tetragonal CoZr2 (I4/mcm, no. 140); r²SCAN; energy of formation: -0.17 eV/atom; vs measured: formation enthalpy -79.3 kJ/mol, or -0.274 eV per atom (by direct synthesis calorimetry)